InSc2Y2N5(100) slab (C2/m, no. 12), film thickness 4.8 Å; LDA; theoretical band gap 0.00 eV
GaAl4As5 (Imm2), (100) surface, 8.0 Å film; HSE06@PBE; ionization potential 5.69 eV
HgNa(001) slab (Cmcm, no. 63), film thickness 5.3 Å; PBEsol+D3(BJ) (remark: doubtful: it includes the strain energy of another functional's geometry); surface energy 0.61 J/m²
CuZnMg2O4 (Pm, no. 6); PBEsol; density 4.115 g/cm³; mean distance to the nearest neighbour 1.933 Å; lattice constant a 5.324 Å; lattice constant b 3.252 Å; lattice constant c 5.629 Å; β of the conventional cell 90.27 °
Zn2AuNi2Ti(110) slab (P4mm, no. 99), film thickness 8.4 Å; PBE; work function 4.52 eV
TiO2(001) slab (Pnma, no. 62), film thickness 18.1 Å; Buckingham (force field); surface energy 0.74 J/m² [experiment: TiO2 (rutile, P42/mnm): mean surface energy 2.2 J/m² (calorimetry)]
Nb4TaHfN6 (Pm, no. 6), neutral nitrogen vacancy defect (next to 5 Nb and 1 Ta), supercell of 24 atoms; r2SCAN; mean outward shift of the defect site's first shell of neighbours 0.005 Å; largest shift of a host atom 0.046 Å
Sb4SSe2Te3 (Cm, no. 8); r2SCAN+D3(BJ); lattice constant a 20.06 Å; lattice constant b 4.132 Å; lattice constant c 7.159 Å; density 5.975 g/cm³; mean distance to the nearest neighbour 2.882 Å; β of the conventional cell 97.06 °
CuAgI2 (P2_1/m, no. 11), two-dimensional (2D) nanosheet, 2 ML; HSEsol; theoretical band gap 2.60 eV
MnP-type PdGe(010) slab (Pnma, no. 62), film thickness 7.2 Å; revPBE; work function 4.19 eV
Mg6S4TeSe (P3, no. 143), silver atom occupying a magnesium lattice site (next to 4 S), 16.7% Ag substitution; PBEsol; lattice constant a 7.138 Å; lattice constant c 6.712 Å; mean distance from the doped site to its 4 nearest neighbours 2.506 Å; change in volume per atom 0.201 %
ordered Hf0.5Ti0.5O2(100) slab (I-4m2, no. 119), film thickness 7.8 Å; PBEsol; electron affinity 3.85 eV
ordered InSe0.5S0.5 (P-3m1, no. 164); PBE+D3(BJ); lattice constant a 3.946 Å; lattice constant c 16.39 Å
zinc-blende AlP (F-43m), (110) surface, 7.8 Å film; PBE0@PBE; theoretical smallest direct gap 3.232 eV [experiment: bulk AlP (F-43m): smallest direct gap 3.6 eV (298 K, at zone centre)]
MgO (Fm-3m), (001) surface, 6.4 Å film; SCAN; surface energy 1.12 J/m² [experiment: surface energy 1.2 J/m² ((001) face, extrapolated to 0 K)]
HfSiO4(110) slab (I4_1/amd, no. 141), film thickness 7.0 Å; LDA; surface energy 1.79 J/m²
Ag (Fm-3m), Mg substituting for Ag, 1 in 27; PET-OMAD-S (machine-learned potential); substitution energy -0.64 eV
ordered Hg0.8Zn0.2Se (R3m, no. 160); PBE; lattice constant a 4.355 Å; lattice constant c 53.56 Å
RbCsO6Cl2 (R3m, no. 160); mBJ; mean electron mass 2.01 electron masses
CdMgSTe (R3m, no. 160); PBEsol; energy of formation -0.73 eV per atom
α-NaFeO2-type BiKS2, neutral bismuth vacancy defect, 28-atom cell, μi = μi(pure element); PBE; defect formation energy 4.69 eV
xenotime YPO4 (I41/amd); r2SCAN; theoretical band gap 6.74 eV [experiment: optical gap 8.55 eV (powder, 7 K, exciton peak in VUV luminescence excitation spectrum)]
bcc Fe (Im-3m), (001) surface, 4.2 Å film; r2SCAN+rVV10 (remark: doubtful: it includes the strain energy of another functional's geometry); surface energy 2.73 J/m² [experiment: Fe (Im-3m): mean surface energy 2 J/m²]
BiPbAg2Li4 (R3m, no. 160); PBE+D3(BJ); density of states within about 0.2 eV of the Fermi level 0.198 states/eV per atom